First-principles data

SnSiGe2 in R3m, rhombohedral, ε_biax = +2% in the (0001) plane / GFN1-xTB (tight binding) / strain-induced change in total energy 7.270 meV/atom / average in-plane stress (σxx + σyy)/2 (tensile > 0) 2.215 GPa
Sn5SSe2Te2 in Imm2, orthorhombic, in the Ge5SSe2Te2 lattice / TPSS / electronic DOS in a window of about ±0.2 eV centered on the Fermi energy 0.145 states/eV per atom
Ca2Ge in Fm-3m, +4.5% biaxial strain in the (001) plane, other dimensions held / PBE / strain-induced change in total energy 32.50 meV/atom / average in-plane stress (σxx + σyy)/2 (tensile > 0) 3.478 GPa
InScO3 in R-3, rhombohedral, (0001) in-plane biaxial strain of +1%, no out-of-plane cell relaxation / PBEsol (remark: without LO-TO splitting) / highest optical phonon frequency at Γ 583 cm^-1
PtCoSi2 in P21, monoclinic, ε_biax = +1.5% in the (010) plane / MS2 / electronic DOS in a window of about ±0.2 eV centered on the Fermi energy 0.375 states/eV per atom
barium hydride fluoride in F-43m, cubic / LAK / isotropic shear modulus μ (Hill approximation) 23.53 GPa / E_VRH 60.27 GPa / single-crystal elastic constant C11 73.99 GPa / single-crystal elastic constant C12 31.70 GPa / single-crystal elastic constant C44 25.27 GPa
beta-tin nitride / PBE / unit-cell parameter a 8.941 Å / cell parameter along the c axis 3.471 Å / density 5.696 g/cm3 / mean NN distance 2.052 Å; vs experiment: Sn3N4 (γ, spinel, Fd-3m): density = 7.42 g/cm³
WTaS2Se2 in P3m1, trigonal / LDA / electronic DOS in a window of about ±0.2 eV centered on the Fermi energy 0.436 states/eV per atom
rutile MnF2 in P42/mnm, on the lattice of FeF2 / PBE / total magnetic moment per atom 0.00 μ_B/atom
delafossite ScCuO2 in R-3m, at 1.5 GPa / LDA / electron effective mass m* 0.66 mₑ
Fe3Mn in Cmmm, orthorhombic / PBE (remark: doubtful) / E_form 0.12 eV/atom
TiZrHf2N4 in Cmmm, orthorhombic / PBE / E_form -1.74 eV/atom
NbMn2YO6 in P21/c, monoclinic / PBE+U / E_form -2.85 eV/atom
AuNa3O3 in P42/mnm, tetragonal / SevenNet-l3i5 (machine-learned potential) / E_form -1.08 eV/atom
Ti2ZrVN4 in C2/m, monoclinic / PBEsol / total magnetic moment per atom 0.07 μ_B/atom
Ga2AlP3 in P3m1, +2% biaxial strain in the (0001) plane, other dimensions held / GFN1-xTB (tight binding) / strain-induced change in total energy 8.873 meV/atom / average in-plane stress (σxx + σyy)/2 (tensile > 0) 3.077 GPa
NbBiBa2O6 in P4/mmm, tetragonal / MACE-MPA-0 (machine-learned potential) / V/N 16.4 Å³ per atom
1T-RhTe2 in P-3m1 / r2SCAN / V/N 24.7 Å³ per atom; vs experiment: RhTe2 (Pa-3): volume = 22.27 Å³/atom (diffraction)
NaLaSn2O6 in Pmm2 / MACE-MPA-0 (machine-learned potential) / V/N 13.6 Å³ per atom
MoHfN2 in P-6, hexagonal, under uniaxial strain of +1% in the [0001] direction / WC / V/N 11.6 Å³ per atom
AlGa3P4 in Amm2, orthorhombic, P = 1.5 GPa / GW (G0W0 from PBEsol) / computed Eg 2.08 eV
rhombohedral potassium niobate in R3m, rhombohedral / r2SCAN (remark: doubtful) / electron effective mass m* 0.78 mₑ
Al8P3As5 in Pm, monoclinic, under uniaxial strain of -2.4% in the [001] direction / LDA / electron effective mass m* 0.31 mₑ
W6SrO18 in P6/mmm, hexagonal / r2SCAN (remark: doubtful: it includes the strain energy of another functional's geometry) / E_form -2.37 eV/atom
RuTiSr2O6 in I4/m, tetragonal / PBEsol / electronic DOS in a window of about ±0.4 eV centered on the Fermi energy 0.296 states/eV per atom / spin polarisation of the electronic states near the Fermi level -47.04 % / largest local spin magnetic moment μ_spin 1.452 μB
rhombohedral BTO, P = 4 GPa / PET-MAD-S 1.6 (machine-learned potential) / enthalpy with the Pm-3m phase taken as zero -3.49 meV/atom
Ti2TaHfO8 in Pmmm, orthorhombic / PET-OMat-S (machine-learned potential) / softest optical mode frequency at q = 0 (negative if unstable) -194.1 cm^-1
Zn4GeSiO8 in I-4, tetragonal / rigid-ion Morse (force field) / isotropic shear modulus μ (Hill approximation) 41.31 GPa / E_VRH 112.6 GPa / single-crystal elastic constant C11 158.1 GPa / single-crystal elastic constant C12 109.5 GPa / single-crystal elastic constant C13 132.6 GPa / single-crystal elastic constant C33 196.3 GPa
AlGa4As3Sb2 in Cm, monoclinic / SevenNet-l3i5 (machine-learned potential) / bulk modulus B 52 GPa
LaLuO3 in P3m1, -1% uniaxial strain along [0001] / SevenNet-l3i5 (machine-learned potential) / V/N 14.7 Å³ per atom
Al3Co2 in R-3m, rhombohedral / EAM (force field) (remark: doubtful: it relaxed to a cell whose proportions differ from the given one's by over 8%) / bulk modulus B 92 GPa
Mo3MnN4 in P2/m / PBE / density 8.578 g/cm3 / mean NN distance 2.116 Å / unit-cell parameter a 4.893 Å / unit-cell parameter b 2.838 Å / cell parameter along the c axis 5.561 Å / conventional unit cell angle β 90.04 °